Computed values

Task: estimate the HSE06@PBE result for Nowotny–Juza lithium zinc phosphide (uniaxially strained by +2.25% along [110], zero transverse strain).
Answer: calculated Eg (direct) 2.432 eV

Q: What does HSE06@PBE give for a nanosheet of indium monotelluride (using the InSe cell parameters)?
A: The calculated Eg (direct) is 2.433 eV.

Q: What does GW (G₀W₀@PBE) give for tetragonal Al₃PAs₂ (space group I4̄m2) (-2.25% uniaxial deformation along [100])?
A: The calculated Eg (direct) is 2.384 eV.

Task: estimate the revPBE+D3(BJ) result for Li2Zn3Te4 (space group P-43m) (+0.8% biaxial strain in the (111) plane).
Answer: calculated Eg (direct) 1.643 eV

Task: estimate the PBE result for matlockite-type BaFCl (space group P4/nmm) (+0.5% uniaxial deformation along [110]).
Answer: calculated Eg (direct) 5.475 eV

As measured, Li2SrSnS4 (I-42m) has a band gap of 3.1 eV (powder, optical absorption edge).
Q: What does GW (G₀W₀@PBEsol) give for tetragonal Li₂SrSnS₄ (space group I4̄2m)?
A: The calculated Eg (direct) is 3.919 eV.

Q: What does B3LYP give for monoclinic ZrPdS₄ (space group P2/m)?
A: The calculated Eg (direct) is 1.700 eV.

In the lab, CsH (Fm-3m) shows a band gap of 4.4 eV (at zero pressure).
Q: What does PBE give for rock-salt cesium hydride?
A: The calculated Eg (direct) is 2.357 eV.

When HfSe2 (P-3m1) is measured, the smallest direct gap is 2.02 eV (1T, reflectivity).
Q: What does rSCAN give for 1T-hafnium diselenide (space group P3̄m1)?
A: The calculated Eg (direct) is 1.677 eV.

In experiments on SiC (3C, F-43m), the smallest direct gap is 6.0 eV (298 K).
Q: What does PBE0 give for wurtzite silicon carbide?
A: The calculated Eg (direct) is 5.785 eV.

Q: What does PBEsol give for ferroselite (iron diselenide) (remark: doubtful)?
A: The calculated Eg (direct) is 0.666 eV.

Q: What does HSE06 give for cubic zirconium disulfide (space group Fm3̄m)?
A: The calculated Eg (direct) is 0.656 eV.

Experiment gives unstrained CdS (wurtzite, P63mc) a band gap of 2.53 eV (300 K).
Q: What does HSE06@PBE give for wurtzite CdS (space group P63mc) (+6.75% shear strain between [11-20] and [0001])?
A: The calculated Eg (direct) is 1.865 eV.

Task: estimate the r2SCAN+D3(BJ) result for cubic cesium lead iodide.
Answer: calculated Eg (direct) 1.647 eV

Q: What does PBE0@PBE give for β-Mg2P2O7 (space group C2/m) (-0.8% biaxial strain in the (001) plane)?
A: The calculated Eg (direct) is 8.495 eV.

Task: estimate the PBE0 result for hexagonal ordered Hg₀.₅Zn₀.₅Se (space group P6₃mc) (using the HgZnS₂ cell parameters).
Answer: calculated Eg (direct) 1.515 eV